Simulation summary

ZnTi₂O₄ (Cmcm, #63), fixed ZnAl₂O₄ cell by PBEsol+DMFT -> largest persistent d-electron local moment in the paramagnet 0.130 μ_B, maximum short-time (τ = 0) d-shell moment 1.353 μ_B, mass enhancement factor 1.304
Ta₅Cr₃ (P4/mmm, #123) by r²SCAN -> volumetric mass density 14.19 g/cm^3, avg. NN distance r_NN 2.659 Å, a-axis lattice constant 3.117 Å, lattice constant c 12.78 Å, ⟨d⟩ from the Cr site to its 8 NNs 2.671 Å
LiYbCu₂P₂ (P3̄m1, #164) by PBEsol -> Hill shear modulus 59.98 GPa, Hill-averaged Young's modulus 149.4 GPa, C11 223.6 GPa, C12 63.60 GPa, C13 44.43 GPa, C33 149.4 GPa
Ir₂AgRu₄ (Imm2, #44) by PBEsol -> volume 14.0 Å3/atom
Cs2NiBi2 (Cmcm) by PET-OMat-S (machine-learned potential) -> volume 41.4 Å3/atom
CaV2O6 (C2/m) by PBEsol -> volume 14.5 Å3/atom
Sr₂Mn₄Si₃Ge (Amm2, #38), under 8 GPa by BEEF-vdW -> net magnetic moment μ 0.74 Bohr magnetons per atom
Co3Cu3Al2 (Amm2), +1.5% biaxial strain in the (001) plane, other dimensions held by PBEsol -> avg. NN distance r_NN 2.508 Å, shortest Al–X distance (X in the first shell) 2.512 Å, longest Al–neighbour distance in the first coordination sphere 2.595 Å
Cu3Al (Pmmn) by PBEsol -> heat of formation -0.20 eV atom⁻¹; vs experiment: Cu3Al (phase not stated): formation enthalpy = -16.8 kcal/mol, or -0.182 eV/atom (298 K)
LiBiO₂ (P4/nmm, #129) by TPSS (remark: doubtful: it includes the strain energy of another functional's geometry) -> heat of formation -1.47 eV atom⁻¹
Sc₄SbS₂ (Cmcm, #63) by PBEsol -> θ_D from the mean sound velocity 396.2 K
BeCdHgSe₃ (P3m1, #156) by LDA -> heat of formation -0.42 eV atom⁻¹
Ta₂MoSe₄Te₂ (P6̄m2, #187) by HSEsol -> calculated band-gap energy 0.00 eV
Sc3IrRhPb (P4mm) by PBEsol+DMFT -> largest persistent d-electron local moment in the paramagnet 0.049 μ_B, maximum short-time (τ = 0) d-shell moment 1.182 μ_B, mass enhancement factor 1.016
K₂MgH₄ (I4/mmm, #139) by SevenNet-0 (machine-learned potential) -> volume 16.0 Å3/atom; vs experiment: volume = 15.82 Å³/atom (diffraction)
In2TiBr2I4 (C2/m), on the lattice of In2ZrBr2I4 by r²SCAN (remark: doubtful) -> hole effective mass (harmonic mean over directions) 0.770 m_e
Mn₂C (Pnnm, #58), UUDD spin arrangement by HSE06 -> electronic density of states near the Fermi level (within about 0.4 eV) 0.340 states/eV per atom, largest local spin magnetic moment μ_spin 2.517 μ_B
Cd2SnSe3S (Cm), Cm order with 50% unlike pairs by HSE06 -> heat of formation -0.53 eV atom⁻¹
MnFe₃Al₂ (P3̄m1, #164) by r²SCAN -> heat of formation -0.08 eV atom⁻¹
SO2 (Aea2), +0.8% uniaxial strain along [100] by LDA -> calculated E_g (direct) 3.467 eV
Hf3NbC3N (Amm2) by PET-MAD-S 1.6 (machine-learned potential) -> heat of formation -1.26 eV atom⁻¹
LaPb₂TaO₆ (I4/m, #87) by r²SCAN -> hole effective mass (harmonic mean over directions) 0.663 m_e
ZnHgSSe (P3m1, #156) by MACE-MPA-0+D3(BJ) (machine-learned potential) (remark: without LO-TO splitting) -> highest-frequency Γ mode without LO–TO splitting 291 1/cm
Ag₃Sn₄ (P3̄m1, #164) by PET-OMat-S (machine-learned potential) -> heat of formation 0.08 eV atom⁻¹
Mg₂InO₄ (I4/mmm, #139) by MACE-MPA-0 (machine-learned potential) (remark: without LO-TO splitting) -> highest-frequency Γ mode without LO–TO splitting 709 1/cm
Sc3Al2N5 (I-4m2), on the lattice of Sc3Ga2N5 by PBEsol -> electron effective mass 0.85 m_e
Cu₂ZnGeSTe₃ (Amm2, #38) by r²SCAN -> electronic density of states near the Fermi level (within about 0.4 eV) 0.326 states/eV per atom
Cs₂RbCrF₆ (Fm3̄m, #225) by HSE06 -> Hill shear modulus 14.69 GPa, Hill-averaged Young's modulus 38.54 GPa, C11 68.73 GPa, C12 16.71 GPa, C44 9.83 GPa, largest local spin magnetic moment μ_spin 2.588 μ_B
Pb₃Be₂S₅ (C2/m, #12) by HSE06 -> heat of formation -0.48 eV atom⁻¹
Co₂PtNi (Pmma, #51), under 8 GPa by PBEsol -> electronic density of states near the Fermi level (within about 0.2 eV) 1.090 states/eV per atom, spin polarization around the Fermi energy -46.27 %, largest local spin magnetic moment μ_spin 1.686 μ_B
Ta₂Nb₃Hg (Cmmm, #65) by HSE06 -> bulk modulus B_0 178 GPa
ScIrCoGe (F4̄3m, #216), under 15 GPa by optB88-vdW -> electronic density of states near the Fermi level (within about 0.2 eV) 0.329 states/eV per atom, mean carrier speed at the Fermi energy 4.268 10⁵ m/s, spin polarization around the Fermi energy 80.35 %, largest local spin magnetic moment μ_spin 0.898 μ_B